First-principles data

Calculations on MoReSn$_2$S$_8$ (P3m1, no. 156) (-2% biaxial strain parallel to (0001)) with PBE+D3(BJ) yield a (0001) out-of-plane strain of 0.664 %.
With DFT-PBE, we obtain for La$_2$Co$_2$AlAs (P4mm, no. 99) (+0.5% biaxial strain parallel to (001)) a mean density of states in a window of roughly ±0.2 eV centred on E$_F$ of 0.659 states/eV per atom, a spin polarization near E$_F$ of 19.13 %, a highest spin magnetic moment among all atomic sites of 0.595 Bohr magnetons, a strain energy E$_s$ of 0.413 meV per atom and an average of the two in-plane principal stresses (tension taken as positive) of 0.568 GPa.
With DFT-PBEsol, we obtain for a freestanding sheet of CdNi$_2$Br$_6$ (uniaxially strained in-plane by +2%, normal to a shortest lattice vector, remaining dimensions unchanged) an E$_{vac}$ − E$_{CBM}$ of 5.23 eV.
Calculations on MgAl3 (Cmmm) with MEAM (force field) yield a wavenumber of the lowest-lying optical phonon at the Brillouin zone centre (negative if imaginary) of 134.2 cm-1.
With SevenNet-0 (machine-learned potential), we obtain for GaPO4 (C2221) (-0.8% uniaxial strain along [010]) a cell volume per atom of 15.1 Å3/atom. Experiment gives unstrained GaPO4 (C2221) a volume of 13.89 Å³/atom (diffraction).
With DFT-PBE, we obtain for TmV$_4$Ni$_5$In$_2$ (P4/mbm, no. 127) an a-axis lattice constant of 8.740 Å and a unit cell dimension c of 4.648 Å.
Calculations on ordered CdS$_{0.4}$Se$_{0.2}$Te$_{0.4}$ (R3m, no. 160) (uniaxially strained by -2.25% along [0001]) with Stillinger-Weber (force field) (remark: without LO-TO splitting) yield a highest-frequency Γ mode without LO–TO splitting of 351 cm-1.
Calculations on Sc$_4$AlGaN$_6$ (C2, no. 5) with PET-OMAD-S (machine-learned potential) (remark: without LO-TO splitting) yield a highest-frequency Γ mode without LO–TO splitting of 671 cm-1.
With PBEsol0, we obtain for ordered Ga$_{0.5}$Al$_{0.5}$N (P3m1, no. 156) (using the InAlN$_2$ cell parameters) a theoretical electronic band gap of 3.39 eV.
With DFT (LDA), we obtain for Mn$_2$SiO$_4$ (dimanganese silicate) (Fd-3m, no. 227) (remark: not the ground state; doubtful: it includes the strain energy of another functional's geometry) a formation energy of -2.00 eV atom⁻¹. As measured, Mn2SiO4 (Pnma) has a formation enthalpy of -1730.5 kJ/mol (298 K).
With B3LYP, we obtain for rock-salt lithium iodide a theoretical smallest direct gap of 5.749 eV. Experiment gives it an optical gap of 5.94 eV (lowest exciton peak).
With LAK, we obtain for Cd3SSeTe (Imm2) (remark: doubtful: it includes the strain energy of another functional's geometry) a formation energy of -0.75 eV atom⁻¹.
With DFT (LDA), we obtain for BaTiO$_3$ (barium metatitanate) (Amm2, no. 38) (-2.4% biaxial strain parallel to (001)) an electron effective mass m* of 0.63 m_0. As measured, unstrained BaTiO3 (phase not stated) has an electron mass of 10 m_e (smallest effective mass, slightly oxygen-deficient).
With PET-OMAD-S (machine-learned potential), we obtain for Na$_4$TiP$_2$O$_9$ (Cmme, no. 67) (uniaxially strained by +2% along [001]) a strain energy E$_s$ of 1.235 meV per atom and an applied uniaxial stress (σ > 0 for tension) of 1.592 GPa.
Calculations on YIn$_5$N$_6$ (P2/m, no. 10) (using the YSc$_5$N$_6$ cell parameters) with LAK yield a theoretical electronic band gap of 1.57 eV.
Calculations on ordered Cd$_{0.5}$Zn$_{0.5}$WO$_4$ (P2, no. 3) ((100) biaxial strain, ε$_∥$ = +1.6%, ε$_⊥$ = 0) with DFT-PBEsol yield an average nearest-neighbor distance of 1.892 Å, a shortest Cd nearest-neighbour distance of 2.217 Å and a maximum distance from Cd to its first-shell neighbors of 2.365 Å.
With DFT (LDA), we obtain for a sheet of MoTe2 (+4.5% uniaxial strain in its plane, at right angles to a shortest lattice vector, other dimensions held) a strain energy E$_s$ of 18.91 meV per atom and a 2D uniaxial stress σ (positive in tension) of 3.688 N/m.
With DFT (LDA), we obtain for NaCuSe (P4/nmm) a formation energy of -0.61 eV atom⁻¹.
With DFT-PBE, we obtain for a sheet of Fe2PCl (+1% uniaxial strain along a shortest lattice vector, other dimensions held) a mean density of states in a window of roughly ±0.2 eV centred on E$_F$ of 0.570 states/eV per atom, a spin polarization near E$_F$ of -6.92 %, a highest spin magnetic moment among all atomic sites of 2.582 Bohr magnetons, a strain energy E$_s$ of 0.385 meV per atom and a 2D uniaxial stress σ (positive in tension) of 0.396 N/m.
With DFT-PBE, we obtain for GaAs (gallium monoarsenide) (-2.4% biaxial strain parallel to (001)) a ρ of 5.208 g cm⁻³, an average nearest-neighbor distance of 2.466 Å, a shortest Ga nearest-neighbour distance of 2.466 Å, a maximum distance from Ga to its first-shell neighbors of 2.466 Å and a (001) out-of-plane strain of 1.993 %. In experiments on unstrained GaAs (F-43m), the density is 5.32 g/cm³ (semi-insulating).
Calculations on B$_6$N$_5$P (P-62m, no. 189) with DFT (LDA) yield a formation energy of -1.05 eV atom⁻¹.
Calculations on InGa$_2$P$_3$ (I-4m2, no. 119) (+2.25% biaxial strain parallel to (110)) with WC yield a theoretical smallest direct gap of 0.833 eV.
Calculations on RbSn2AsBr2 (P-6m2) with SevenNet-l3i5 (machine-learned potential) yield a formation energy of -0.77 eV atom⁻¹.
With DFT-PBEsol, we obtain for Sc3GaN4 (R-3m) (-2.4% biaxial strain in the (0001) plane) a cell volume per atom of 10.4 Å3/atom.